Simulation summary

Crystal & Space group & System & Functional & V/N [A^3/atom] & experiment \\
\hline
PtCoNi$_2$Si$_2$ (platinum cobalt nickel silicide) & P3m1 & - & LDA & 11.2 & - \\
Ga$_2$InB$_3$P$_6$ & P3m1 & - & rev-vdW-DF2 & 16.7 & - \\
LiCa4GaAs4 & Cm & - & PET-OMat-S (machine-learned potential) & 24.6 & - \\
rutile tin dioxide & - & - & PBEsol & 12.1 & volume 11.92 Å³/atom (diffraction) \\
TaMo & Cmmm & - & PBEsol & 16.3 & - \\
intermetallic Ti$_{12}$Cd$_2$TlSn & P$\bar{6}$m2 & - & PBEsol & 17.4 & - \\
ordered GaSb$_{0.25}$As$_{0.75}$ & P$\bar{4}$3m & - & PET-OMat-S (machine-learned potential) & 25.4 & - \\
ZrSSe & P3m1 & - & MACE-MPA-0+D3(BJ) (machine-learned potential) & 23.4 & - \\
chalcopyrite copper indium diselenide & - & uniaxial [001] strain of -3% & revPBE+D3 & 24.7 & unstrained CuInSe2 (I-42d): volume 24.29 Å³/atom (diffraction) \\
ε-FeSi & P213 & - & PET-MAD-S 1.6+D3(BJ) (machine-learned potential) & 10.5 & - \\
HfNbCN & P-6m2 & - & WC & 13.3 & - \\
willemite-II silicon nitride & - & - & r²SCAN+rVV10 & 9.5 & Si3N4 (P63/m): volume 10.39 Å³/atom (200 K, diffraction) \\
Ba$_3$ZrTi$_2$O$_9$ (barium zirconium titanium oxide) & Pmm2 & at 16 gigapascals & PBE & 12.7 & - \\
Ge$_2$HfN$_4$ & Pm & +4.5% (010) biaxial strain & PET-OMAD-S (machine-learned potential) & 14.7 & - \\
ordered W$_{0.5}$Mo$_{0.5}$N & Pnnm & -1.6% (001) biaxial strain & PET-OMat-S (machine-learned potential) & 9.9 & - \\
MgTe & P63/mmc & - & LDA & 30.5 & MgTe (P63mc): volume 33.00 Å³/atom (diffraction) \\